Computed values

Task: estimate the optPBE-vdW result for LaRhCo₂ (#166).
Answer: density of states within about 0.2 eV of the Fermi level 1.355 states/eV per atom, mean Fermi velocity 1.992 10⁵ m/s, spin polarisation near the Fermi level -57.13 % and largest spin moment on one atom 0.983 μB

Experimentally, Mn (I-43m) at ambient pressure has a volume of 12.21 Å³/atom (298 K, diffraction).
Q: What does MEAM (force field) give for Mn (R-3m) (at 15 GPa)?
A: The volume is 11 Å³ per atom.